Computed values

In experiments on SiO2 (C2221), the volume is 15.08 Å³/atom (diffraction). At the LAK level, silicon dioxide (SiO₂) (C222₁) shows a volume of 14.6 Å³ per atom. At the DFT-LDA level, lithium indate (LiInO₂) (P6₃/mmc) shows a volume of 13.1 Å³ per atom. At the GGA-PBEsol level, TiSnS4 (I-4) shows a volume of 25.2 Å³ per atom. In experiments on unstrained NiFe (P4/mmm), the volume is 11.49 Å³/atom (diffraction). At the SevenNet-0 (machine-learned potential) level, NiFe (Fmmm) (+2% uniaxial strain along [100]) shows a volume of 11.3 Å³ per atom.